Simulation summary

Task: estimate the RPBE result for ordered Zr0.5Ti0.5W2 (F-43m, no. 216).
Answer: adsorption energy of O by RPBE -2.98 eV

Task: estimate the r²SCAN+rVV10 result for Gd2Ni3Si (P63/mmc, no. 194) (remark: the magnetic order is undecided).
Answer: net moment 0.00 μB/atom

Q: What does DFT (r2SCAN) give for δ-AuSn (P63/mmc)?
A: The bulk modulus is 86 GPa.

Task: estimate the r²SCAN+rVV10 result for the PtAgBi2(0001) surface (P-3m1, no. 164).
Answer: work function 4.00 eV

Task: estimate the r²SCAN+rVV10 result for Th5GeSb4 (I4/m).
Answer: density 9.14 g/cm³, energy above competing phases 9 meV/atom, cohesive energy 5.76 eV/atom and states at Fermi level 0.65 per eV per atom

Q: What does a search for hops corrected in HSE06 (with a learned potential, which alone relaxed some or all structures) give for MgHfN2 (I41/amd, no. 141) (ion: Li, by: interstitial, directions: 1)?
A: The migration barrier for interstitial Li along the easiest path, by HSE06 is 0.83 eV.

Task: estimate the r²SCAN, of the electrons alone, at long wavelengths result for SbB15Se16 (Cm).
Answer: refractive index 2.815 and birefringence 0.911

Experiment gives K2ZrO3 (Pnma) a volume of 18.20 Å³/atom (diffraction).
Q: What does hybrid DFT (HSE06) give for potassium zirconate (Pnma, no. 62)?
A: The volume is 18.0 Å³/atom.

Task: estimate the r²SCAN+U result for the (100) surface of spinel MnFe2O4 (Fd-3m).
Answer: adsorption energy of H2O on a metal or metalloid ion -1.22 eV and adsorption energy of CO on a metal or metalloid ion -0.25 eV

Q: What does hybrid DFT (HSE06) give for Ba3SiO (Pnma)?
A: The net moment is 0.00 μB/atom.

Q: What does r²SCAN+rVV10 give for NaCuMnTe2 (P3m1, no. 156)?
A: The energy of formation is -0.59 eV/atom.

Q: What does r²SCAN+rVV10 give for Zn2Sn2SbAs3 (C2, no. 5)?
A: The density is 5.61 g/cm³, the energy above competing phases is 14 meV/atom and the cohesive energy is 2.96 eV/atom.

Task: estimate the DFT (LDA) result for the La5Pb3(11-22) surface (P63/mcm, no. 193).
Answer: work function 3.32 eV

Task: estimate the r²SCAN+U result for the manganese titanate(11-20) surface (R3c, no. 161) (remark: with the H2O split).
Answer: adsorption energy of H2O on a metal or metalloid ion -1.33 eV and adsorption energy of H2O on a metal or metalloid ion less that of NH3 -0.19 eV

Task: estimate the DFT (r2SCAN) result for the NiRhP(110) surface (P4/nmm, no. 129) (non-spin-polarized).
Answer: work function 4.80 eV

Q: What does r²SCAN (on a learned potential's structures, which DFT didn't relax again where its forces were small, with any size correction from that potential's own relaxations) give for K2NiF4-type dicalcium silicate?
A: The migration barrier for O by vacancies along the easiest path is 0.69 eV.

Q: What does HSEsol give for Ca5Pb2SnBr16 (Cm, no. 8)?
A: The electronic permittivity is 3.38, the lowest optical vibration at Γ is 21 cm⁻¹ and the highest vibration at Γ, with the longitudinal shift is 244 cm⁻¹.

Task: estimate the r²SCAN+rVV10 result for Nb3SI4Cl3 (P3m1, no. 156).
Answer: energy of formation -1.15 eV/atom

Q: What does r²SCAN+rVV10 give for the Ge3Te2Se(10-12) surface (P-3m1, no. 164)?
A: The surface energy is 0.33 J/m2.

Q: What does DFT (r2SCAN) give for YRu2RhB2 (Cmmm, no. 65)?
A: The shear modulus is 118 GPa and the Young's modulus is 302 GPa.

Q: What does hybrid DFT (HSE06) give for scheelite-type calcium selenate?
A: The calculated least direct gap is 5.83 eV.

Task: estimate the r²SCAN0 result for Ca23Hf4SnO32 (Amm2, no. 38).
Answer: calculated band gap 4.57 eV

Task: estimate the DFT (r2SCAN) result for the Zr6ZnGa(211) surface (Pm-3, no. 200).
Answer: surface energy 1.73 J/m2

Task: estimate the DFT (PBEsol) result for Sc5Se8 (C2/m).
Answer: net moment 0.00 μB/atom

Task: estimate the r²SCAN+rVV10 result for Tl2Cu2ZrTe4 (C222, no. 21).
Answer: volume 29.1 Å³/atom

Task: estimate the the study of a defect (r²SCAN, against HSE06's band edges) result for the point defect Zn_Si in BeSiAsP (Cc, no. 9).
Answer: defect's formation energy in mid-gap, under the growth that favours it 1.05 eV

Task: estimate the r²SCAN+rVV10 result for CaGa2Te4 (I422, no. 97).
Answer: energy of formation -0.79 eV/atom

Task: estimate the DFT (PBEsol) result for beta-tantalum (P42/mnm, no. 136).
Answer: net moment 0.00 μB/atom

As measured, Ga2Te3 (F-43m) has a cohesive energy of 3.04 eV per atom (heats of formation). As measured, Ga2Te3 (sphalerite, F-43m) has a density of 5.75 g/cm³.
Q: What does r²SCAN+rVV10 give for gallium(III) telluride (Cc, no. 9)?
A: The density is 5.56 g/cm³, the energy above competing phases is -4 meV/atom and the cohesive energy is 3.10 eV/atom.

Q: What does DFT (r2SCAN) give for the Th2Al2C3(100) surface (Pnnm, no. 58)?
A: The work function is 3.36 eV.

Task: estimate the r²SCAN+rVV10 result for CsYHgTe3 (Cmcm, no. 63).
Answer: net moment 0.00 μB/atom

Task: estimate the DFT (r2SCAN) result for Sr2NiTaO6 (I4/m, no. 87).
Answer: shear modulus 69 GPa and Young's modulus 182 GPa